First-principles data

## Pb₄SSe₂Te [No. 160], at 1.5 GPa
r2SCAN+SOC results
mean atomic volume: 29.0 Å³ per atom

## FrRbK2OI2 [I4mm]
PET-MAD-S 1.6 (machine-learned potential) results
mean atomic volume: 40.5 Å³ per atom

## Ba₂AsI [No. 166]
DFT (PBEsol) results
mean atomic volume: 40.1 Å³ per atom

## Ru3CdSiGe [I4/mmm]
DFT (PBEsol) results
mean atomic volume: 14.0 Å³ per atom

## copper aluminum gallium sulfide (Cu₄AlGaS₆) [No. 8]
DFT (r2SCAN) results
mean atomic volume: 18.1 Å³ per atom

## lithium oxide (Li₂O) [No. 136]
r2SCAN+D3(BJ)-ATM results
mean atomic volume: 9.2 Å³ per atom
observed: Li2O (Fm-3m): volume 8.23 Å³/atom (diffraction)

## Si₅C [No. 44], at 3 GPa
PET-OMAD-S (machine-learned potential) results
mean atomic volume: 15.8 Å³ per atom

## ordered AlAs₀.₄P₀.₆ [No. 160]
DFT (PBEsol) results
mean atomic volume: 21.4 Å³ per atom

## bismuth niobium oxide (BiNbO₄) [No. 88]
MS-B86bl results
mean atomic volume: 13.7 Å³ per atom
observed: BiNbO4 (P-1): volume 13.55 Å³/atom (diffraction)

## Nb [Fddd]
GFN1-xTB (tight binding) results
remark: doubtful: it relaxed to a cell whose proportions differ from the given one's by over 8%
mean atomic volume: 19.7 Å³ per atom
observed: Nb (Im-3m): volume 18.07 Å³/atom (diffraction)

## WPt3 [I4/mmm], at 5 GPa
EAM (force field) results
mean atomic volume: 15.5 Å³ per atom

## Zr₃S₂Se₂Te₂ [No. 156]
rVV10 results
mean atomic volume: 26.8 Å³ per atom

## GaAl4P2As3 [I-4m2], -0.75% uniaxial strain along [110]
GFN1-xTB (tight binding) results
mean atomic volume: 21.7 Å³ per atom

## ScLaCuGa intermetallic [No. 216]
hybrid DFT (HSE06) results
mean atomic volume: 22.4 Å³ per atom

## scandium bismuth arsenide (Sc₂BiAs) [No. 166]
r2SCAN-L results
mean atomic volume: 23.6 Å³ per atom

## Ca2SSe [R-3m]
DFT (r2SCAN) results
mean atomic volume: 24.7 Å³ per atom

## francium potassium tantalum oxide (FrK₂TaO₄) [No. 121]
DFT (PBEsol) results
mean atomic volume: 21.6 Å³ per atom

## vanadium niobium nitride (V₂Nb₃N₅) [No. 187]
DFT (PBEsol) results
mean atomic volume: 9.8 Å³ per atom

## YZnGa intermetallic [No. 186]
MS-B86bl results
mean atomic volume: 20.0 Å³ per atom

## SrPdSb [P-6m2]
r2SCAN-L results
mean atomic volume: 27.2 Å³ per atom

## 4H-ZnS, -2% uniaxial strain along [11-20]
DFT (PBEsol) results
mean atomic volume: 19.1 Å³ per atom
observed: unstrained ZnS (4-layer polytype, P63mc): volume 19.81 Å³/atom (diffraction)

## Al₂Cu₂SeSTe₂ [No. 5]
hybrid DFT (HSE06) results
mean atomic volume: 23.8 Å³ per atom

## CuMg₃Zn₂ intermetallic [No. 38]
PET-OMat-S (machine-learned potential) results
mean atomic volume: 18.2 Å³ per atom

## MnTiNbAu intermetallic [No. 35]
DFT (r2SCAN) results
mean atomic volume: 16.5 Å³ per atom

## zirconium platinum silicide (ZrPt₆Si₄) [No. 187]
r2SCAN+SOC results
mean atomic volume: 15.2 Å³ per atom

## molybdenum nitride (MoN₂) [No. 181]
DFT (r2SCAN) results
mean atomic volume: 20.5 Å³ per atom

## Zr4RhIn [P4/mmm]
vdW-DF2 results
mean atomic volume: 22.7 Å³ per atom

## Zn₃CaSeTe₃ [No. 160], at 6 GPa
optB86b-vdW results
mean atomic volume: 27.2 Å³ per atom

## CuTaGe [I4/mmm]
TM results
remark: doubtful: the cell isn't fully relaxed
mean atomic volume: 14.4 Å³ per atom

## Ti₃Li intermetallic [No. 123]
DFT (r2SCAN) results
mean atomic volume: 18.3 Å³ per atom

## Ti₂RhPtAl₂ intermetallic [No. 187]
DFT-LDA results
mean atomic volume: 14.3 Å³ per atom

## ZrSiO₄ [No. 141]
rigid-ion Morse (force field) results
mean atomic volume: 10.9 Å³ per atom
observed: volume 10.86 Å³/atom (diffraction)